| Compound | Symmetry | Case | Functional | Remark | Result | experiment |
|---|---|---|---|---|---|---|
| SnSiGe2 | P-4m2 | +1% biaxial strain in the (001) plane | PBE0 | - | calculated energy band gap 1.02 eV | - |
| Mg2Zn2TeSe3 | Fmm2 | +1.5% biaxial strain in the (001) plane, other dimensions held | HSE06@PBE | - | calculated E$_{g}$ (direct) 2.276 eV | - |
| In$_{2}$AlSbAs$_{2}$ | #119 | -3% (001) biaxial strain, out-of-plane dimension fixed | PBE0 | - | calculated E$_{g}$ (direct) 1.310 eV | - |
| SrSnZr$_{2}$O$_{6}$ | #25 | - | SevenNet-l3i5 (machine-learned potential) | - | lowest optical-branch frequency at the BZ center (negative for an imaginary mode) 56.08 1/cm | - |
| alpha-alane (AlH$_{3}$) | - | (0001)-plane biaxial strain: -1.6% | LDA | - | average volume per atom 7.6 Å^3/atom | unstrained AlH3 (Pnnm): volume = 9.52 Å³/atom (293 K, diffraction) |
| Co$_{3}$Si | #194 | spin-unpolarized | r2SCAN | doubtful: it includes the strain energy of another functional's geometry | energy relative to the ferromagnetically initialized state 72.15 meV per Co atom | - |
| AuGaTe$_{2}$ | #129 | (001)-plane biaxial strain: +1.5% | PBE | doubtful | E$_{strain}$ 4.711 meV per atom | - |
| ScIn$_{3}$O$_{6}$ | #155 | R32-type order, 38% pairs of dissimilar atoms | LDA | doubtful: it includes the strain energy of another functional's geometry | ΔE relative to the R3 configuration -0.686 meV per atom | - |
| Li$_{13}$Sn$_{5}$ | #164 | P = 3 GPa | PBEsol | - | electronic DOS in a window of about ±0.4 eV centered on the Fermi energy 0.176 states/eV per atom | - |
| TiTaRuCu | F-43m | at 4 GPa | PBE | without LO-TO splitting | highest Γ-point phonon frequency 225 1/cm | - |
| 1T'-TaTe$_{2}$ | - | - | PBE+D3(BJ) | - | electronic DOS in a window of about ±0.2 eV centered on the Fermi energy 0.355 states/eV per atom | - |
| PtCoGeSi | P21 | - | PBE | - | average Co-site bond length (12 nearest neighbors) 2.677 Å | - |